Computed values

AM05 run on NiCu2In4 [R-3m, #166], (0001) biaxial strain, ε = +3% (remark: doubtful) finished: energy relative to the unstrained cell = 9.378 meV/atom
AM05 run on LiPdGa2 [Fm-3m] finished: volume = 14.0 Å³ per atom [measured: volume 13.87 Å³/atom (diffraction)]
r²SCAN+D4 run on Ag2Zn2AlGaSe6 [P1, #1] finished: mean electron effective mass = 0.13 electron masses
optB88-vdW run on Hf3Zn2Sn [P4/mmm] finished: volume = 19.6 Å³ per atom
DFT-HSE06 run on PtAu3 [P4/mmm, #123] finished: density of states within about 0.2 eV of the Fermi level = 0.314 states/eV per atom, mean Fermi velocity = 10.36 10⁵ m/s
r²SCAN+rVV10 run on MoRu3Co2 [P-6m2] finished: volume = 13.0 Å³ per atom
vdW-DF2 run on L12 Pd3Ag finished: lowest optical phonon at the zone centre (negative if imaginary) = 109.9 cm⁻¹
DFT-PBEsol run on CuSn2GaO4 [C2/m, #12] finished: formation energy = -1.29 eV per atom